With r2SCAN+rVV10, we obtain for Ti4CoPd [P4/mmm] (remark: the magnetic order is undecided) a largest site-resolved magnetic moment of 1.24 μ_B, a volume magnetization μ0M of 0.07 T, an unsigned degree of spin polarisation at EF of 5 % and an energy advantage of parallel spin alignment over the best alternative arrangement of 0.0 meV per magnetic atom.
Calculations on TcSi15C16 [I-43m] with r²SCAN (remark: the magnetic order is undecided) yield a largest site-resolved magnetic moment of 0.56 μ_B, a volume magnetization μ0M of 0.04 T and an energy advantage of parallel spin alignment over the best alternative arrangement of 0.0 meV per magnetic atom.
With r2SCAN+rVV10, we obtain for Ti8Sn [I4/mmm] (remark: the magnetic order is undecided) a largest site-resolved magnetic moment of 0.44 μ_B, a volume magnetization μ0M of 0.00 T, an unsigned degree of spin polarisation at EF of 0.00 % and an energy advantage of parallel spin alignment over the best alternative arrangement of -2 meV per magnetic atom.
With r2SCAN+rVV10, we obtain for LaMnSb2 [P4/nmm] (remark: the magnetic order is undecided) a largest site-resolved magnetic moment of 4.15 μ_B, a volume magnetization μ0M of 0.00 T, an unsigned degree of spin polarisation at EF of 0.00 % and an energy advantage of parallel spin alignment over the best alternative arrangement of -1 meV per magnetic atom.
Calculations on ZnMnSi2O6 [P21/c] with r2SCANh yield a largest site-resolved magnetic moment of 4.14 μ_B, a volume magnetization μ0M of 0.00 T and an energy advantage of parallel spin alignment over the best alternative arrangement of -1 meV per magnetic atom.
With r²SCAN, we obtain for RhPt2 [I4/mmm] a largest site-resolved magnetic moment of 1.17 μ_B, a volume magnetization μ0M of 0.52 T, an unsigned degree of spin polarisation at EF of 11 % and an energy advantage of parallel spin alignment over the best alternative arrangement of 11 meV per magnetic atom.
Calculations on NbGa15Bi8P8 [C2] with r2SCAN+rVV10 yield a largest site-resolved magnetic moment of 1.05 μ_B, a volume magnetization μ0M of 0.00 T and an energy advantage of parallel spin alignment over the best alternative arrangement of -6 meV per magnetic atom.
Calculations on TaMnB3 [Cmcm] with r²SCAN yield a largest site-resolved magnetic moment of 2.25 μ_B, a volume magnetization μ0M of 0.00 T, an unsigned degree of spin polarisation at EF of 0.00 % and an energy advantage of parallel spin alignment over the best alternative arrangement of -13 meV per magnetic atom.
Calculations on Sr3Co2O4Cl2 [I4/mmm] with r²SCAN yield a largest site-resolved magnetic moment of 2.41 μ_B, a volume magnetization μ0M of 0.00 T and an energy advantage of parallel spin alignment over the best alternative arrangement of -38 meV per magnetic atom.
Calculations on Mn5GeSi2 [Amm2] with r²SCAN yield a largest site-resolved magnetic moment of 3.32 μ_B, a volume magnetization μ0M of 1.60 T, an unsigned degree of spin polarisation at EF of 7 % and an energy advantage of parallel spin alignment over the best alternative arrangement of 32 meV per magnetic atom.
With r²SCAN, we obtain for Bi6OsO12 [R-3] a largest site-resolved magnetic moment of 0.84 μ_B, a volume magnetization μ0M of 0.00 T, an unsigned degree of spin polarisation at EF of 0.00 % and an energy advantage of parallel spin alignment over the best alternative arrangement of -16 meV per magnetic atom.
Calculations on Ta5Mo4Mn [C2/m] with r²SCAN yield a largest site-resolved magnetic moment of 2.77 μ_B, a volume magnetization μ0M of 0.00 T, an unsigned degree of spin polarisation at EF of 0.00 % and an energy advantage of parallel spin alignment over the best alternative arrangement of -99 meV per magnetic atom.
Calculations on Cr7RuN16 [P-6m2] with r²SCAN (remark: the magnetic order is undecided) yield a largest site-resolved magnetic moment of 1.19 μ_B, a volume magnetization μ0M of 0.05 T and an unsigned degree of spin polarisation at EF of 1 %.
With r2SCAN+rVV10, we obtain for Sr2MnAs2 [Cmc21] a largest site-resolved magnetic moment of 4.14 μ_B, a volume magnetization μ0M of 0.00 T and an energy advantage of parallel spin alignment over the best alternative arrangement of -75 meV per magnetic atom.
Calculations on Ba3V2O7 [I4/mmm] with r²SCAN (remark: the magnetic order is undecided) yield a largest site-resolved magnetic moment of 0.83 μ_B, a volume magnetization μ0M of 0.14 T and an energy advantage of parallel spin alignment over the best alternative arrangement of 0.0 meV per magnetic atom.
Calculations on NaV4O8 [Cm] with r2SCAN+U yield a largest site-resolved magnetic moment of 1.38 μ_B, a volume magnetization μ0M of 0.40 T and an energy advantage of parallel spin alignment over the best alternative arrangement of 4 meV per magnetic atom.
With r2SCAN+rVV10, we obtain for Mn3N [P6322] a largest site-resolved magnetic moment of 3.05 μ_B, a volume magnetization μ0M of 0.00 T, an unsigned degree of spin polarisation at EF of 0.00 % and an energy advantage of parallel spin alignment over the best alternative arrangement of -96 meV per magnetic atom.
Calculations on Mo31O45(SO3) [R3] with r2SCAN+U yield a largest site-resolved magnetic moment of 1.74 μ_B, a volume magnetization μ0M of 0.02 T and an energy advantage of parallel spin alignment over the best alternative arrangement of -201 meV per magnetic atom.
With r2SCAN+rVV10, we obtain for Cs8K8Pb15PdCl48 [P1] (remark: the magnetic order is undecided) a largest site-resolved magnetic moment of 1.22 μ_B, a volume magnetization μ0M of 0.01 T and an energy advantage of parallel spin alignment over the best alternative arrangement of 0.0 meV per magnetic atom.
With r²SCAN, we obtain for Mn4FeAl5 [P4/mmm] a largest site-resolved magnetic moment of 3.15 μ_B, a volume magnetization μ0M of 0.00 T, an unsigned degree of spin polarisation at EF of 0.00 % and an energy advantage of parallel spin alignment over the best alternative arrangement of -40 meV per magnetic atom.
With r2SCAN+rVV10, we obtain for barium superoxide [C2/c] a largest site-resolved magnetic moment of 0.42 μ_B, a volume magnetization μ0M of 0.33 T and an energy advantage of parallel spin alignment over the best alternative arrangement of 8 meV per magnetic atom.
Calculations on Nb5Se8 [C2/m] with r2SCAN+rVV10 yield a largest site-resolved magnetic moment of 0.88 μ_B, a volume magnetization μ0M of 0.00 T, an unsigned degree of spin polarisation at EF of 0.00 % and an energy advantage of parallel spin alignment over the best alternative arrangement of -74 meV per magnetic atom.
With r²SCAN, we obtain for CeMgCu2 [P63/mmc] (remark: the magnetic order is undecided) a largest site-resolved magnetic moment of 0.87 μ_B, a volume magnetization μ0M of 0.00 T, an unsigned degree of spin polarisation at EF of 0.00 % and an energy advantage of parallel spin alignment over the best alternative arrangement of -1 meV per magnetic atom.
With r²SCAN, we obtain for Nb6InBi [Pm-3] (remark: the magnetic order is undecided) a largest site-resolved magnetic moment of 0.06 μ_B, a volume magnetization μ0M of 0.05 T, an unsigned degree of spin polarisation at EF of 9 % and an energy advantage of parallel spin alignment over the best alternative arrangement of 0.0 meV per magnetic atom.
With r²SCAN, we obtain for Ti4RuHg [P4/mmm] (remark: the magnetic order is undecided) a largest site-resolved magnetic moment of 0.28 μ_B, a volume magnetization μ0M of 0.00 T, an unsigned degree of spin polarisation at EF of 0.00 % and an energy advantage of parallel spin alignment over the best alternative arrangement of 0.0 meV per magnetic atom.
Calculations on D03 Fe3Co [Fm-3m] with r²SCAN yield a largest site-resolved magnetic moment of 2.87 μ_B, a volume magnetization μ0M of 2.49 T, an unsigned degree of spin polarisation at EF of 21 % and an energy advantage of parallel spin alignment over the best alternative arrangement of 289 meV per magnetic atom. When Fe3Co (phase not stated) is measured, the saturation magnetisation is 2.504 T (298 K).
Calculations on Cu3Co9O16 [C222] with r2SCAN+U yield a largest site-resolved magnetic moment of 2.45 μ_B, a volume magnetization μ0M of 0.00 T and an energy advantage of parallel spin alignment over the best alternative arrangement of -9 meV per magnetic atom.
Calculations on FeGa2(PO4)3 [C2] with r2SCAN+U yield a largest site-resolved magnetic moment of 3.86 μ_B, a volume magnetization μ0M of 0.00 T and an energy advantage of parallel spin alignment over the best alternative arrangement of -4 meV per magnetic atom.
With r²SCAN, we obtain for TiNb2C [C2/m] a largest site-resolved magnetic moment of 0.65 μ_B, a volume magnetization μ0M of 0.00 T, an unsigned degree of spin polarisation at EF of 0.00 % and an energy advantage of parallel spin alignment over the best alternative arrangement of -12 meV per magnetic atom.
Calculations on Zr2MnFe3 [R-3m] with r²SCAN yield a largest site-resolved magnetic moment of 2.88 μ_B, a volume magnetization μ0M of 0.91 T, an unsigned degree of spin polarisation at EF of 15 % and an energy advantage of parallel spin alignment over the best alternative arrangement of 88 meV per magnetic atom.
With r2SCAN+rVV10, we obtain for Lu2V2O7 [C2/m] (remark: the magnetic order is undecided) a largest site-resolved magnetic moment of 0.77 μ_B, a volume magnetization μ0M of 0.15 T and an energy advantage of parallel spin alignment over the best alternative arrangement of 0.0 meV per magnetic atom. Experiment gives Lu2V2O7 (Fd-3m) an ordered moment of 0.97 μB (powder, for V, 5 K, SQUID saturation moment per V). Experiment gives Lu2V2O7 (pyrochlore, Fd-3m) a saturation moment per atom of 0.169 μB (4.2 K).
With r2SCAN+rVV10, we obtain for CoTaTe2 [P21/c] a largest site-resolved magnetic moment of 1.05 μ_B, a volume magnetization μ0M of 0.00 T, an unsigned degree of spin polarisation at EF of 0.00 % and an energy advantage of parallel spin alignment over the best alternative arrangement of -21 meV per magnetic atom.